First-principles data

DFT (r2SCAN) run on Hf5Zr3C8 (space group P3m1), neutral C vacancy (site 8 of 8), 48-atom cell finished: near-Fermi-level density of states (DOS, window half-width ≈ 0.4 eV) = 0.226 states/eV per atom
DFT (PBEsol) run on double perovskite IrLa₂O₆Zn finished: near-Fermi-level density of states (DOS, window half-width ≈ 0.4 eV) = 0.528 states/eV per atom, spin polarization around the Fermi energy = -30.49 %, largest atomic spin magnetic moment = 0.437 Bohr magnetons [measured: ordered moment = 0.87 μB (monoclinic double perovskite, for Ir, 1.8 K, neutron powder diffraction)]
DFT (PBEsol) run on Al₅Si (space group P31m), Ge_Si defect, site fraction 1/12 finished: near-Fermi-level density of states (DOS, window half-width ≈ 0.4 eV) = 0.439 states/eV per atom
hybrid DFT (HSE06) run on BCoNi (space group Fdd2), Fe_Co defect, site fraction 1/8 finished: near-Fermi-level density of states (DOS, window half-width ≈ 0.4 eV) = 0.237 states/eV per atom, spin polarization around the Fermi energy = 13.17 %, net spin magnetic moment per cell = 9.008 Bohr magnetons, largest atomic spin magnetic moment = 2.865 Bohr magnetons
DFT (r2SCAN) run on AsBiCa₂ (space group P4/mmm) finished: near-Fermi-level density of states (DOS, window half-width ≈ 0.4 eV) = 0.396 states/eV per atom
DFT (r2SCAN) run on Co₇Ge₃Hf₄Si₃ (space group R3m), neutral Va_Co defect (6-fold site), cell size N_atoms = 34 finished: near-Fermi-level density of states (DOS, window half-width ≈ 0.4 eV) = 0.424 states/eV per atom
optB86b-vdW run on V₄WZr (space group F-43m), neutral Va_Zr defect, cell size N_atoms = 24 finished: near-Fermi-level density of states (DOS, window half-width ≈ 0.4 eV) = 1.364 states/eV per atom
DFT (PBEsol) run on MnPZr (space group Pnma) finished: near-Fermi-level density of states (DOS, window half-width ≈ 0.4 eV) = 0.543 states/eV per atom, spin polarization around the Fermi energy = -22.47 %, largest atomic spin magnetic moment = 1.866 Bohr magnetons